DFT results

Compound & Space group & Method & Result & experimental value \\
\hline
RbRuOF$_{4}$ & C2/m, #12 & r²SCAN+rVV10 & volume 14.4 Å³/atom & - \\
CaLuIr$_{4}$B$_{4}$ & F222, #22 & DFT-r2SCAN & magnetic moment 0.00 μB/atom & - \\
Li2HfN2 & P-3m1 & DD-r²SCANH with spin-orbit coupling & excess of the least direct gap over the band gap by DD-r2SCANH 0.88 eV & - \\
GaSiSe & R-3m, #166 & DFT-HSE06 & calculated band gap 1.56 eV & - \\
NiAs-type CuSn & P6$_{3}$/mmc, #194 & r²SCAN+rVV10 & formation energy -0.02 eV/atom & - \\
MoFeCa2O6 & R3, #146 & DFT-r2SCAN & volume 11.5 Å³/atom & MoFeCa2O6 (P21/c): volume = 11.52 Å³/atom (diffraction) \\
YHfZr$_{2}$N$_{4}$ & R3m, #160 & DFT-r2SCAN & formation energy -1.95 eV/atom & - \\
ThOs$_{2}$Si$_{2}$ & I4/mmm, #139 & r²SCAN+rVV10 & formation energy -0.82 eV/atom & - \\
MoCo$_{2}$ZnAl$_{4}$ & I4/mmm, #139 & DFT-r2SCAN & volume 13.0 Å³/atom & - \\
GdHCl & R-3m, #166 & r²SCAN+rVV10 & density 5.63 g/cm³; energy above competing phases -63 meV/atom; cohesive energy 4.30 eV/atom; states at Fermi level 0.13 per eV per atom & - \\
CeNiAl & P-62m, #189 & DFT-PBE & formation energy -0.56 eV/atom & - \\
CePt$_{3}$B & P4mm, #99 & DFT-r2SCAN & magnetic moment 0.18 μB/atom & - \\
Pb$_{2}$ZnWO$_{6}$ & C2, #5 & DFT-r2SCAN & density 9.06 g/cm³; energy above competing phases 33 meV/atom; cohesive energy 5.01 eV/atom & - \\
Sr$_{2}$CaBe$_{3}$Ge$_{3}$ & P-6m2, #187 & DFT-r2SCAN & volume 21.2 Å³/atom & - \\
Ba$_{2}$InO$_{2}$N & Cmc2$_{1}$, #36 & r²SCAN+rVV10 & density 6.54 g/cm³; energy above competing phases 84 meV/atom; cohesive energy 4.79 eV/atom & - \\
NaLuO$_{2}$ & R-3m, #166 & r²SCAN+rVV10 & magnetic moment 0.00 μB/atom & - \\